InAl2GaO6 (Cm) / PBE+D3(BJ) (remark: doubtful: it includes the strain energy of another functional's geometry) / ΔEf: -2.3 eV per atom
MgZnSi2O6 (I222) / PBE0 (remark: doubtful: it includes the strain energy of another functional's geometry) / ΔH_mix relative to ZnSiO3 (Ibam) and MgSiO3 (Ibam): -3.813 meV per atom
ordered Mg0.5Cd0.5S (P3m1, No. 156) / GLLB-SC / calculated minimum direct energy gap: 3.689 eV
FeIn2S4 (I4_1/amd, No. 141), Cr(Fe), 1 in 4 / rSCAN / electronic DOS in a window of about ±0.4 eV centered on the Fermi energy: 0.360 states/eV per atom / spin polarization ratio near the Fermi energy: -30.94 % / total spin moment per cell: 16.37 Bohr magnetons / largest local magnetic moment (spin contribution): 3.711 Bohr magnetons
SnGeO4 (F222) / revPBE+D3(BJ) / ΔH_mix relative to SnO2 (I41/amd) and GeO2 (I41/amd): 48.90 meV per atom
Cd2STe2Zn (Imm2, No. 44), (010) surface plane, 6.5 Å film / LDA / mean nearest-neighbour (NN) spacing: 2.542 Å / slab thickness between the outermost nuclei: 4.946 Å / min. internuclear distance: 2.345 Å
ordered W0.25Mo0.75Se0.25Te1.75 (P3m1, No. 156), W(Mo) (q = 0) (site 3 of 3), 36-atom cell, from the pure elements / PBE (remark: doubtful: it includes the strain energy of another functional's geometry) / E_form: 0.5 eV
HfZrSi2O8 (I-4m2), N substituting for O (site 1 of 2), 12.5% N / PBE / calculated maximum gap around the Fermi energy: 2.977 eV / calculated ε(lowest unoccupied) − ε(highest occupied): 0.398 eV
Mg2SnZnO4 (I4mm), (110) surface, 10.9 Å film / PBE (remark: doubtful: it includes the strain energy of another functional's geometry) / surface energy per unit area: 0.2 J/m²
rock-salt SeSn (Fm-3m, No. 225), (110) surface plane, 12.6 Å film / SCAN / E_vac − E_VBM: 4.5 eV; vs experiment: SeSn (orthorhombic (GeS-type, Pnma)): ionisation energy 4.92 eV ((100) face, XPS secondary cut-off)
PbFCl-type OSZr, (100) surface plane, 14.4 Å film / r2SCAN+D3(BJ) / E_vac − E_CBM: 4.5 eV
BF4Rb (Cmcm, No. 63), V(F) (q = 0) (site 2 of 2), 36-atom cell, from the pure elements / PBEsol / E_form: 6.5 eV
O8Si3Ti (C222, No. 21) / PBEsol / avg. distance from Si to its 6 NNs: 1.796 Å
beta-NaS / PET-MAD-S 1.6+D3(BJ) (machine-learned potential) / average volume per atom: 21 Å^3/atom; vs experiment: NaS (R-3m): volume 26.23 Å³/atom (diffraction)
Ba2FeO6Ta (P4/mmm, No. 123), N(O) (next to 1 Ta), 8.33% N / PBE / lattice parameter a: 4.043 Å / cell length c: 8.404 Å / mean shortest interatomic distance from the doping site: 1.826 Å / lattice volume change on a per-atom basis: -0.128 %
SbScTe3 (P2/m, No. 10) / PBE+D3(BJ) / ΔEf: -0.7 eV per atom